DFT results

Hf3Al4C6 in R-3m, No. 166; the RPA on the bulk modulus (on r2SCAN's orbitals); bulk modulus in the random-phase approximation 203 GPa
Hf4BN3 in Pm-3m, No. 221; the RPA on the bulk modulus (on r2SCAN's orbitals); bulk modulus in the random-phase approximation 256 GPa
HfZrC in Imma, No. 74; the RPA on the bulk modulus (on r2SCAN's orbitals); bulk modulus in the random-phase approximation 148 GPa
cubic GaAs; the RPA on the bulk modulus (on r2SCAN's orbitals); bulk modulus in the random-phase approximation 74 GPa; vs experiment: bulk modulus = 74.8 GPa
Ti8C5 in R-3m, No. 166; the RPA on the bulk modulus (on r2SCAN's orbitals); bulk modulus in the random-phase approximation 177 GPa
LiLa2SbO6 in P21/c; the RPA on the bulk modulus (on r2SCAN's orbitals); bulk modulus in the random-phase approximation 100.2 GPa
ZnTeO4 in F-43m, No. 216; the RPA on the bulk modulus (on r2SCAN's orbitals); bulk modulus in the random-phase approximation 62.8 GPa
In7Te in Fm-3m, No. 225; the RPA on the bulk modulus (on r2SCAN's orbitals); bulk modulus in the random-phase approximation 39.1 GPa
La4Cu2O in I4/mmm; the RPA on the bulk modulus (on r2SCAN's orbitals); bulk modulus in the random-phase approximation 65.1 GPa
V5P2N in Pbam, No. 55; the RPA on the bulk modulus (on r2SCAN's orbitals); bulk modulus in the random-phase approximation 208 GPa